DFT results

In3GaSb4 (P-4m2); HSEsol; lowest zone-center optical phonon frequency (negative if imaginary): 40.03 cm⁻¹
gallium oxide (R-3, no. 148), pressure: 6 GPa; GFN1-xTB (tight binding); average volume per atom: 10.3 Å³/atom [experimental value: Ga2O3 (C2/m) at ambient pressure: volume = 10.44 Å³/atom (273 K, diffraction)]
SrCaSb (I4/mmm, no. 139), pressure: 2 GPa; PBEsol; average volume per atom: 31.7 Å³/atom
AgTaCu2 (P-6m2, no. 187); PBEsol; calculated E_gap: 0.00 eV
Cd2HgZnTe4 (P3m1, no. 156); HSE06 (remark: without LO-TO splitting); ω_max(Γ): 177 cm⁻¹
LaRu2Al2 (I4/mmm, no. 139); r2SCAN+SOC; average volume per atom: 19.1 Å³/atom
antimony sulfobromide (P3m1, no. 156); RPA@r2SCAN; formation energy from the elements: -0.48 eV per atom
Ti6InBi (P-6m2, no. 187); MACE-MPA-0 (machine-learned potential); formation energy from the elements: -0.13 eV per atom
L12 Pt3Pb (Pm-3m); PBEsol (remark: without LO-TO splitting); ω_max(Γ): 157 cm⁻¹
BaSrBi2O2S3 (Cm); r²SCAN; formation energy from the elements: -1.72 eV per atom
VRh2Ni (P4/mmm, no. 123), in the unit cell of TiRh2Ni; r²SCAN (remark: doubtful); total magnetic moment per atom: 0.16 μB per atom
HgBeZn2S2Se2 (P2, no. 3), [001], [010] shear strain component = +3%; GLLB-SC; calculated E_gap: 2.07 eV
KNa2Au3SbAs (R3m, no. 160); PET-OMat-S+D3(BJ) (machine-learned potential); average volume per atom: 24.2 Å³/atom
NbRuCo2 (P4/mmm), +1.5% shear strain between [001] and [110]; WC; calculated E_gap: 0.00 eV
YZr2Al (P4/mmm, no. 123); rVV10; DOS near EF (about ±0.2 eV): 0.875 states/eV per atom
SbBN2 (P-4m2), on the lattice of AlBN2; PBEsol; mean NN distance: 1.644 Å; average Sb-site bond length (4 nearest neighbors): 2.046 Å
CuTlTe2 (I-42d, no. 122), ε_biax = -0.5% in the (001) plane; r²SCAN; lattice strain Δd/d0 of the (001) planes: 0.615 %
SrCa3O4 (Pm-3m, no. 221), ε_biax = +3% in the (001) plane; r²SCAN (remark: without LO-TO splitting); ω_max(Γ): 426 cm⁻¹
ScAlN2 (R-3m), at 8 GPa; DD-r2SCANH; calculated Eg^dir: 3.928 eV
AlSnSe3 (P-31m); HSE12s; calculated Eg^dir: 1.576 eV
Hf2Zr2Se3S2Te3 (Pm); rVV10; average volume per atom: 27.7 Å³/atom
Ga3Al3B2Sb8 (R3m, no. 160); PET-MAD-S 1.6 (machine-learned potential); formation energy from the elements: 0.01 eV per atom
BaSrSn (F-43m, no. 216); PET-OMAD-S (machine-learned potential); longitudinal wave velocity of the polycrystalline aggregate: 3.104 km/s; transverse elastic wave velocity in the polycrystal: 1.700 km/s; Debye temperature from elastic constants: 159.5 K
Pb2BO3Br (P321, no. 150); PET-OMAD-S (machine-learned potential); arithmetic mean of the Voigt and Reuss shear moduli: 14.07 GPa; Hill Young's modulus EH: 36.64 GPa; c11: 66.28 GPa; c12: 38.54 GPa; c13: 14.35 GPa; c33: 35.98 GPa